ordered InAs0.5Sb0.5 in P3m1, no. 156; PET-OMAD-S (machine-learned potential); formation energy -0.11 eV atom⁻¹
YB2C2 in P4/mbm, no. 127; DFT (PBEsol); a-axis lattice constant 5.327 Å; c lattice constant 3.494 Å [measured: a = 5.351, c = 3.561 Å (powder X-ray diffraction)]
Li2Te, slab cut parallel to the (111) plane, ~11 Å thick, outermost Li replaced by Cu; SCAN; ionization potential (IP) 5.14 eV
Ta3NbV2N6 in P321; vdW-DF-cx; calculated E_gap 0.00 eV